Sr4Bi6Se13 (P21/m): theory against experiment

Volume. Calculations give 29.01 Å³/atom with r2SCAN+rVV10. Experiment gives 28.90 Å³/atom (293 K, diffraction).